Computed values

At the PBEsol level, BaPbF6 in No. 148 shows a static dielectric constant ε0 of 11.5.

According to LDA, NbCoP in No. 189 has a DOS near EF (about ±0.2 eV) of 0.776 states/eV per atom.

At the PBEsol level, WAg2Cu in No. 47 shows a calculated bandgap energy of 0.00 eV.

At the MN15 level, In4Sn2TeS in No. 82 (at the lattice parameters of Ga4Sn2TeS) shows a calculated bandgap energy of 2.15 eV.

According to r²SCAN, CaSnN2 in No. 122 has a lattice parameter a of 5.647 Å, a c of 7.919 Å, a crystal density of 4.914 g/cc and an average nearest-neighbor distance ⟨dNN⟩ of 2.155 Å.

According to HSE12s, ZnTl2SnP4 in I-42m has a CBM effective mass of 0.05 m₀.

At the r²SCAN level, YAu5 in No. 189 shows a phonon-limited in-plane resistivity ρab at 300 K of 37.78 μΩ·cm, a ρc (phonon-limited, 300 K) of 24.84 μΩ·cm, an electron-phonon coupling constant λ of 0.853 and a mean free path le of conduction electrons at 300 K of 4.642 nm.

According to HSE06+D3(BJ), YbOCl in No. 166 (at 2 gigapascals) has a volume of 17.3 Å3/atom.

According to r2SCAN+D3(BJ), Y2CBr2 in No. 166 (sheared by +2.4% between the [11-20] and [0001] axes) has an E_strain of 0.402 meV/atom and a shear stress σs of 0.226 GPa.

At the r2SCAN+D3(BJ)-ATM level, Mg2CdZnS4 in No. 8 shows a CBM effective mass of 0.23 m₀.

At the PET-MAD-S 1.6 (machine-learned potential) level, chalcostibite CuSbS2 ((001) biaxial strain, ε = -1.5%) shows a lattice thermal conductivity (κxx + κyy + κzz)/3 at 300 K of 2.599 W/(m·K) and an average lattice thermal conductivity of the isotopically pure crystal at 300 K of 2.607 W/(m·K). In experiments on unstrained CuSbS2 (Pnma), the thermal conductivity is 1.5 W/(m K) (300 K).

At the r²SCAN level, GaIn3As4 in No. 164 (sheared by +4.5% between the [1-100] and [0001] axes) shows an average nearest-neighbor distance ⟨dNN⟩ of 2.740 Å, a minimum distance from In to its nearest neighbors of 2.797 Å and a largest In–ligand distance in the first coordination shell of 2.950 Å.